Q: What does DFT (r2SCAN) give for Ti₂ReBe in P4/mmm?
A: The formation enthalpy is -0.3 eV/atom.

Experimentally, YNi3 (R-3m) has a volume of 14.57 Å³/atom (diffraction).
Q: What does DFT (r2SCAN) give for YNi3 in P-4m2?
A: The atomic volume is 14 Å³/atom.

Q: What does hybrid DFT (HSE06) give for Ce₃N₄ in I4̄3d?
A: The magnetic moment is 0.0 μB per atom.

Task: estimate the HSEsol result for NaMg₂₆Se₂₆I in F4̄3m.
Answer: formation enthalpy -1.4 eV/atom

Task: estimate the r2SCAN+rVV10 result for ordered Cs₀.₅Na₀.₅F in Pnma.
Answer: formation enthalpy -2.9 eV/atom

Q: What does hybrid DFT (HSE06) give for CuZn₄AlS₆ in C222?
A: The theoretical band-gap energy is 2.9 eV.

Task: estimate the hybrid DFT (HSE06) result for orthorhombic antiperovskite Sr₃SiO.
Answer: formation enthalpy -1.4 eV/atom

Task: estimate the r2SCAN+rVV10 result for TaMo₃Se₂S₆ in Pmm2.
Answer: shear elastic modulus 36 GPa and elastic modulus (E) 89 GPa

Q: What does HSE06+D3 give for W₃O₈(SO₄) in P2₁?
A: The magnetic moment is 0.0 μB per atom.

Q: What does DFT (r2SCAN) give for Ti₃VC₄ in Cmmm?
A: The formation enthalpy is -0.9 eV/atom.

Task: estimate the DFT (r2SCAN) result for Mg2Ni3Pt in P63/mmc.
Answer: average vacancy-set energy 1.49 eV

Task: estimate the DFT (r2SCAN) result for the La₆RuI₁₀ (001) surface in P1̄.
Answer: non-dissociative H₂ adsorption energy with the r2SCAN functional -0.07 eV